## rhombohedral KClF6 [R-3m], +1.6% biaxial strain in the (11-20) plane, other dimensions held
r2SCAN results
remark: doubtful
electron effective mass: 1.85 electron masses

## monoclinic ordered Hf1.5Zr0.5C [Pm], +2% uniaxial strain along [010]
SevenNet-l3i5 (machine-learned potential) results
energy relative to the unstrained cell: 3.738 meV/atom
uniaxial stress, positive in tension: 3.495 GPa

## C52H46S4 [P-1]
TM results
computed band gap: 2.01 eV

## NbAu [P4/mmm]
r2SCAN results
volume: 17.4 Å³ per atom

## tetragonal Ti2TaW5 [P42/mmc]
r2SCAN results
density of states within about 0.4 eV of the Fermi level: 1.015 states/eV per atom

## C29H23OP [Cc], at 0.5 GPa
rVV10 results
volume: 9.7 Å³ per atom
measured: C29H23OP (Cc) at ambient pressure: volume 10.57 Å³/atom (273 K, diffraction)

## triclinic C24H12Cl4N4O2S8 [P-1]
optB88-vdW results
density of states within about 0.4 eV of the Fermi level: 0.080 states/eV per atom

## monoclinic Fe3Pt2Ni [C2/m], at 6 GPa
PBEsol results
computed band gap: 0.00 eV